Simulation summary

We ran PBEsol on rhombohedral ordered Ge$_{1.5}$Si$_{1.5}$N$_{4}$ [R3, no. 146] and found that its compression modulus is 229 GPa. We ran LDA on cubic HgPt$_{3}$ [Pm$\bar{3}$m, no. 221] (+1.6% biaxial strain in the (111) plane) and found that its minimum optical phonon frequency ω$_{min}$ at the Γ point (imaginary modes negative) is 97.00 cm-1. We ran GFN1-xTB (tight binding) on NbSSe [P-6m2] (-1.5% uniaxial strain along [0001]) and found that its N(E) within ~0.4 eV of E$_{F}$ is 1.030 states/eV per atom, its strain energy is 2.082 meV per atom and its uniaxial normal stress (compression negative) is -2.566 GPa. When Zn3InGaO6 [R3m] (+1.5% uniaxial strain along [0001]) is calculated with PBE+D3(BJ), the conduction-band effective mass is 0.16 m_e. Experiment gives unstrained Zn3InGaO6 (R-3m) an electron mass of 0.2 m_e (Seebeck coefficient against carrier density). We ran r2SCAN on anatase O$_{2}$Ti and found that its length of lattice vector a is 3.778 Å, its lattice parameter c is 9.584 Å, its ρ$_{calc}$ is 3.878 g/cm3, its mean NN distance is 1.933 Å, its shortest Ti nearest-neighbour distance is 1.933 Å and its longest Ti–neighbour distance in the first coordination sphere is 1.986 Å. Experiment gives it a = 3.78, c = 9.51 Å (anatase, 300 K) and a density of 3.87 g/cm³ (anatase, specific gravity). We ran r2SCAN on δ-NV and found that its average volume per atom is 8.6 Å³/atom. Measurements on NV (Fm-3m) find a volume of 8.77 Å³/atom (diffraction). We ran rev-vdW-DF2 on orthorhombic GeSSeSn [Pmn2$_{1}$, no. 31] and found that its average volume per atom is 24.0 Å³/atom. When orthorhombic O$_{6}$Pb$_{2}$ScTa [Pmm2, no. 25] is calculated with LDA (remark: doubtful: it includes the strain energy of another functional's geometry), the ΔE$_{f}$ is -2.66 eV atom⁻¹. When hexagonal AgK$_{5}$Te$_{3}$ [P$\bar{6}$2m, no. 189] is calculated with r2SCAN+rVV10, the average volume per atom is 42.4 Å³/atom. When trigonal ordered Ga$_{0.5}$Al$_{0.5}$P [P3m1, no. 156] is calculated with PET-MAD-S 1.6 (machine-learned potential), the minimum optical phonon frequency ω$_{min}$ at the Γ point (imaginary modes negative) is 96.75 cm-1. We ran PBE on orthorhombic CaFeOS [Cmc2$_{1}$, no. 36] and found that its length of lattice vector a is 3.746 Å, its length of lattice vector b is 6.515 Å, its lattice parameter c is 11.09 Å, its ρ$_{calc}$ is 3.535 g/cm3, its mean NN distance is 2.080 Å and its shortest S nearest-neighbour distance is 2.270 Å. When tetragonal CaO$_{6}$SrTi$_{2}$ [I$\bar{4}$2m, no. 121] (-1.2% biaxial strain in the (001) plane) is calculated with HSE06, the calculated E$_{gap}$ is 3.70 eV. We ran r2SCAN on CsCl-type NbRu and found that its N(E) within ~0.2 eV of E$_{F}$ is 1.476 states/eV per atom and its mean Fermi speed is 3.267 10⁵ m/s. We ran PBEsol on Hf2Zr2SnSe10 [R-3m] and found that its average volume per atom is 22.9 Å³/atom. When γ-Bi$_{2}$Pt is calculated with WC, the N(E) within ~0.2 eV of E$_{F}$ is 0.387 states/eV per atom. We ran PET-OMat-S+D3(BJ) (machine-learned potential) on monoclinic CdHgS$_{4}$Zn$_{2}$ [Cm, no. 8] (-3.6% biaxial strain in the (010) plane, other dimensions held) and found that its strain energy is 29.44 meV per atom and its average in-plane normal stress (+ tensile, − compressive) is -6.242 GPa.